Simulation summary

Formula  Space group  Method  Average volume per atom [Å^3/atom]  experimental value
alpha-Sr<sub>3</sub>P<sub>2</sub>O<sub>8</sub>  R-3m, No. 166  r2SCAN+rVV10  12.6  volume = 12.69 Å³/atom (diffraction)
CdBiRbTe<sub>3</sub>  Cmcm, No. 63  r2SCAN+rVV10  35.7  -